{"compound": "CrTi6C4Al", "space_group": "#187", "method": "PBE", "V/N [Å³ per atom]": 12.5}
{"compound": "CoFe", "space_group": "#221", "method": "optB86b-vdW", "remark": "doubtful", "V/N [Å³ per atom]": 10.3, "measured": "volume = 11.66 Å³/atom (diffraction)"}
{"compound": "ordered GaTe0.25Se0.5S0.25", "space_group": "#160", "system": "(0001) in-plane biaxial strain of +4.5%", "method": "PBE+D3(BJ)", "V/N [Å³ per atom]": 26.3}
{"compound": "ordered Pt2Ge0.5Si0.5", "space_group": "#187", "method": "PBE", "V/N [Å³ per atom]": 15.6}
{"compound": "Hg2SeTe", "space_group": "R3m", "method": "r²SCAN+SOC", "V/N [Å³ per atom]": 32.2}
{"compound": "ordered Ge1.5Si1.5N4", "space_group": "#146", "system": "(0001) in-plane biaxial strain of -2.4%", "method": "PBE", "V/N [Å³ per atom]": 10.3}
{"compound": "MgHg2O3", "space_group": "Cmc21", "method": "MACE-MPA-0 (machine-learned potential)", "V/N [Å³ per atom]": 16.1}
{"compound": "ordered Sn0.125Si0.375Ge0.5", "space_group": "#25", "method": "GFN1-xTB (tight binding)", "V/N [Å³ per atom]": 24.1}